gray selenium (Se), ε_biax = -3.6% in the (101̄0) plane by mBJ → calculated band gap 0.79 eV; vs observed: unstrained Se (hexagonal, P3121): band gap 1.74 eV (300 K, direct)
Sr₂TiMnO₆ (strontium titanium manganese oxide) (space group P4/mmm), ε_biax = +1.6% in the (001) plane by HSE06 (remark: not the ground state) → calculated band gap 0.00 eV
ordered Sn₁.₅Ge₀.₅SiN₄ (space group Pm), +2% (001) biaxial strain, out-of-plane dimension fixed by PBEsol → calculated band gap 0.76 eV
Ga₂ScInO₆ (gallium scandium indium oxide) (space group R3), ε_biax = -3% in the (0001) plane by HSE06 → calculated band gap 4.80 eV
BaTe3 (space group P-421m), +1.2% uniaxial strain along [100] by HSE06@PBE → calculated band gap 1.13 eV
TaReMo₂P₄ (tantalum rhenium molybdenum phosphide) (space group Pmm2), ε_biax = +2% in the (001) plane by PBE → calculated band gap 0.00 eV
Ge₅Si₉ (space group C2), ε_biax = +0.8% in the (001) plane by PBE → calculated band gap 0.48 eV
HfMoN2 (space group P-3m1), +2.25% uniaxial strain along [1-100], other dimensions held by r2SCAN → calculated band gap 0.00 eV
rocksalt barium oxide (space group Fm3̄m), at 2 GPa by GW (G0W0@PBE) → calculated band gap 3.21 eV; vs observed: BaO (Fm-3m) at ambient pressure: band gap 3.95 eV
BiSbTe₃, ultrathin sheet by HSE06 → calculated band gap 1.18 eV
ZnSiN2 (space group R3m) by HSE06@PBE → calculated band gap 2.20 eV
Hf-W compound HfW (space group R3̄m) by MS2 → calculated band gap 0.00 eV